Simulation summary

In experiments on unstrained Al4C3 (R-3m), the volume is 11.42 Å³/atom (diffraction). rhombohedral Al4C3 (-1.5% biaxial strain in the (11-20) plane) was studied in PBEsol, where its V/N equals 11.2 Å³ per atom.

Within r²SCAN, Al4 Hf1 Ti2 [#139] is found to have a V/N of 16.9 Å³ per atom.

In4AsP3 [Pm-3m] (+1% uniaxial strain along [110]) was studied in OFR2, where its V/N equals 21.1 Å³ per atom.

Within HISS, Ag1 Li1 O1 [#65] is found to have a V/N of 12.2 Å³ per atom.

Within HSEsol, Al1 Mn1 Sn1 [#62] is found to have a V/N of 14.7 Å³ per atom.

Within optPBE-vdW, As3 Ga4 In1 N2 [#160] is found to have a V/N of 20.0 Å³ per atom.

Within PBEsol, Ge1 La2 Mo1 O8 [#82] (+2.4% biaxial strain in the (001) plane) is found to have a V/N of 13.7 Å³ per atom.

InGaN2 [R3m] (at 16 GPa) was studied in GFN1-xTB (tight binding), where its V/N equals 13.0 Å³ per atom.

As measured, B2 W1 (P6/mmm) has a volume of 8.03 Å³/atom (diffraction). B2 W1 [#166] was studied in HSE06, where its V/N equals 9.1 Å³ per atom.

Within PET-OMat-S (machine-learned potential), Ag1 Sn1 [#11] is found to have a V/N of 22.4 Å³ per atom.

Within r²SCAN, Ca1 Lu2 O6 Sn1 [#146] is found to have a V/N of 13.5 Å³ per atom.

Na2 P2 Pt1 [#63] was studied in LDA, where its V/N equals 19.8 Å³ per atom.